Compound & Symmetry & Case & Method & Result & experimental value \\
\hline
tetragonal Ga₂NSc₄ & I4/mmm & - & PET-MAD-S 1.6 (machine-learned potential) & shear modulus (Hill average) 50.36 GPa; Young's modulus (Hill average) 125.4 GPa; elastic constant C11 175.1 GPa; elastic constant C12 52.10 GPa; elastic constant C13 40.06 GPa; elastic constant C33 132.8 GPa & - \\
rhombohedral Ga₃In₂N₄Sb & R3m & - & r2SCAN+SOC & formation energy -0.1 eV/atom & - \\
SrIn2I4 & C2/m & -0.8% biaxial strain in the (010) plane & rVV10 & energy relative to the unstrained cell 0.368 meV/atom; mean in-plane stress, positive in tension -0.179 GPa & - \\
rhombohedral AgGePSe & R3m & - & revTPSS & density of states within about 0.2 eV of the Fermi level 0.171 states/eV per atom; mean Fermi velocity 3.481 10⁵ m/s & - \\
TiTaNb2 & Pmmm & - & GGA-PBEsol & density of states within about 0.2 eV of the Fermi level 1.603 states/eV per atom; mean Fermi velocity 4.063 10⁵ m/s; shear modulus (Hill average) 43.20 GPa; Young's modulus (Hill average) 119.5 GPa; Drude plasma energy (mean over directions) 7.521 eV; resistivity times mean free path, ρλ (mean over directions) 4.493 10⁻¹⁶ Ω m² & - \\
orthorhombic Al₂BiO₈Sb & Immm & - & HSE & volume 11 Å³/atom & - \\
hexagonal Ag₆InSb & P6̄m2 & - & PET-OMat-S (machine-learned potential) & bulk modulus 72 GPa & - \\
rock-salt PbSe & Fm-3m & +2.4% biaxial strain in the (110) plane & r²SCAN & volume 30 Å³/atom & unstrained PbSe (Fm-3m): volume 28.71 Å³/atom (diffraction) \\
Na3In2GaO6 & P-31m & +2% uniaxial strain along [0001], other dimensions held & optB88-vdW & computed smallest direct gap 2.166 eV & - \\
Nb2AlC MAX phase & P63/mmc & - & TM & formation energy -0.6 eV/atom & - \\
tetragonal HfP₂V₃ & I4mm & - & PET-OMAD-S (machine-learned potential) & lowest optical phonon at the zone centre (negative if imaginary) 126.1 cm⁻¹ & - \\
trigonal BaSr₂Te₃ & P3̄m1 & - & GGA-PBEsol & formation energy -1.7 eV/atom & - \\